Calculated properties

Task: estimate the MACE-MPA-0 (machine-learned potential) result for Y2Sc3N5 in C2/m (-1.6% uniaxial strain along [100]).
Answer: volume 12.8 Å³ per atom

Task: estimate the r²SCAN+D3(BJ)-ATM result for CHf₃O₈ in #160 (remark: doubtful: it includes the strain energy of another functional's geometry).
Answer: energy of formation -2.69 eV per atom

Task: estimate the PET-OMat-S (machine-learned potential) result for NiCu2AuSn2 in I4mm.
Answer: energy of formation -0.09 eV per atom

Task: estimate the PBE result for KCrS2 in R-3m (spins alternating (10-11) planes).
Answer: net moment 0.00 μB per atom

Task: estimate the rev-vdW-DF2 result for GeYSb₃Te₇ in #156.
Answer: computed band gap 0.40 eV

Task: estimate the PBE result for Ca₃PCl₃ in #221 ([110]–[001] shear strain: +2.4%).
Answer: energy relative to the unstrained cell 1.059 meV/atom and shear stress 0.528 GPa

Q: What does PBE give for PbGeSeS₃ in #1?
A: The hole mass (harmonic mean over directions) is 0.806 m_e.

Q: What does rev-vdW-DF2 give for Cd₃Sn₅O₈ in #42?
A: The volume is 17.7 Å³ per atom.

Q: What does PBE+D3(BJ) give for Pt₄SSe₃Te₄ in #156?
A: The density of states within about 0.4 eV of the Fermi level is 0.348 states/eV per atom.

Q: What does PBEsol give for Pb2HfTiO6 in Pmm2?
A: The lattice constant a is 4.015 Å, the lattice constant b is 7.935 Å, the lattice constant c is 4.179 Å, the density is 9.190 g/cm³, the mean distance to the nearest neighbour is 2.042 Å and the shortest distance from Ti to its first shell of neighbours is 1.774 Å.

Q: What does Tersoff (force field) give for Ge5Si9 in Imm2 (+3.38% shear strain between [100] and [001])?
A: The energy relative to the unstrained cell is 5.106 meV/atom and the shear stress is 2.307 GPa.

Q: What does PET-OMAD-S (machine-learned potential) give for In in I4/mmm (remark: doubtful)?
A: The elastic constant C44 is 13.24 GPa, the Poisson's ratio (Hill average) is 0.436, the longitudinal speed of sound in a polycrystal is 2.575 km/s, the transverse speed of sound in a polycrystal is 0.865 km/s and the elastic Debye temperature is 99.37 K.
In experiments on it, the C44 is 6.55 GPa (single crystal, 293 K), the Poisson's ratio is 0.46 (298 K), the longitudinal speed of sound is 2460 m/s (A6 (tetragonal)), the transverse speed of sound is 0.74 km/s (293 K) and the Debye temperature is 109 K (tetragonal).

Q: What does PW91+U give for ErHF in #216 (at p = 12 GPa)?
A: The net moment is 0.67 μB per atom.

Task: estimate the r2SCAN result for wurtzite GaSb (+2.4% uniaxial deformation along [112̄0]).
Answer: computed band gap 0.20 eV
Experimentally, GaSb (P63mc) has a band gap of 0.84 eV (nanostructure, monochromated valence EELS onset).

Q: What does PBEsol give for B2 CoAl?
A: The density of states within about 0.2 eV of the Fermi level is 0.417 states/eV per atom and the largest spin moment on one atom is 0.001 μB.

Task: estimate the rev-vdW-DF2 result for Sn₂AsI in #26 (-0.8% uniaxial deformation along [001]).
Answer: longest distance from As to its first shell of neighbours 2.789 Å and mean transverse strain 0.150 %